Within DFT (PBEsol), Ca₃Ag₆SnSi₅ (calcium silver tin silicide) (Fmm2, No. 42) is found to have a calculated band gap of 0.0 eV.
A (101) slab of Hf₂NiZnN (hafnium nickel zinc nitride) (P4/nmm, No. 129) (13.0 Å thin film) was studied in HSE06 hybrid DFT, where its calculated band gap equals 0.0 eV.
Within HSE12, a (100) slab of YCuO₃ (yttrium copper oxide) (Pnma, No. 62) (9.3 Å thin film) is found to have a calculated band gap of 2.2 eV.
Within HSE12, the (110) BeGeN₂ surface (I4̄2d, No. 122) (4.4 Å thin film) is found to have a calculated band gap of 2.7 eV. Experiment gives bulk BeGeN2 (Pmc21) a band gap of 4.9 eV (powder, diffuse reflectance).
Within HISS+SOC, a thin (010)-oriented layer of MgHgS₂ (magnesium mercury sulfide) (slab thickness of about 9 Å, indexed in the ordered cell, Hg atoms nearest the surface replaced with Pb) is found to have a calculated band gap of 2.5 eV.
Within HISS, a (101̄0) slab of Y₆GaAs₂ (yttrium gallium arsenide) (P6̄2m, No. 189) (6.8 Å thin film) is found to have a calculated band gap of 0.0 eV.
Within HSE06 hybrid DFT, a (101) slab of Sc₅AuAl₄ intermetallic (P4/mmm, No. 123) (9.9 Å thin film) is found to have a calculated band gap of 0.0 eV.
Zr₄Se₃S (I4mm, No. 107) was studied in HSE06 hybrid DFT, where its calculated band gap equals 0.0 eV.
A (112̄0) slab of CuAl₃ intermetallic (R3̄m, No. 166) (5.6 Å thin film) was studied in HSE06 hybrid DFT, where its calculated band gap equals 0.0 eV.
Within HISS, the (112̄0) NaBC surface (P6₃/mmc, No. 194) (7.0 Å thin film) is found to have a calculated band gap of 2.0 eV.
Sc₄Pt₂CuZn intermetallic (R3̄m, No. 166) was studied in r2SCAN+SOC, where its calculated band gap equals 0.0 eV.
A thin (101)-oriented layer of Sr₃Ca₄ intermetallic (≈9-Å-thick layer, film plane {710} in the underlying cubic frame, outermost Ca exchanged for Y) was studied in HSE06 hybrid DFT, where its calculated band gap equals 0.0 eV.
Within HSE03, the (10-11) surface of Co2CuSn4 (R-3m) (10.5 Å film) is found to have a calculated band gap of 0.0 eV.
PdNiSb (palladium nickel antimonide) (F4̄3m, No. 216) was studied in PBEsol+DMFT, where its calculated band gap equals 0.0 eV.
Within LAK, a 2D sheet of PbO (lead oxide) (Pnma, No. 62) (N = 4 layers) is found to have a calculated band gap of 2.3 eV. Measurements on bulk PbO (tetragonal alpha-PbO, P4/nmm) find a band gap of 1.9 eV (optical measurement).
Co₈Mn₃AlGa₄ intermetallic (Pm3̄m, No. 221) was studied in HSE06 hybrid DFT, where its calculated band gap equals 0.0 eV.
Within HSE06 hybrid DFT, the (101̄0) Zr₆CO₂ surface (P3̄1m, No. 162) (4.9 Å thin film) is found to have a calculated band gap of 0.0 eV.
Within DFT (PBEsol), Pb₂O₃ (lead oxide) (Pnma, No. 62) is found to have a calculated band gap of 0.5 eV.
A (100) slab of Nb₃W₄Mo₄ intermetallic (C2/m, No. 12) (14.3 Å thin film) was studied in r2SCAN+D3(BJ), where its calculated band gap equals 0.0 eV.
Within sX-LDA, a (100) slab of RbNaS (rubidium sodium sulfide) (P4/nmm, No. 129) (4.7 Å thin film) is found to have a calculated band gap of 2.0 eV.
Within HSE06 hybrid DFT, Sc₈PdCu₂ intermetallic (C2/m, No. 12) is found to have a calculated band gap of 0.0 eV.
A (100) slab of SrSnS₂ (strontium tin sulfide) (P2₁/m, No. 11) (12.6 Å thin film) was studied in DFT (PBEsol), where its calculated band gap equals 1.1 eV.
A (110) slab of Mg₅Hf₃ intermetallic (P4/mmm, No. 123) (6.6 Å thin film) was studied in WC, where its calculated band gap equals 0.0 eV.
Within DFT (PBEsol), a (100) film of Ni5Ge (about 11 Å thick) is found to have a calculated band gap of 0.0 eV.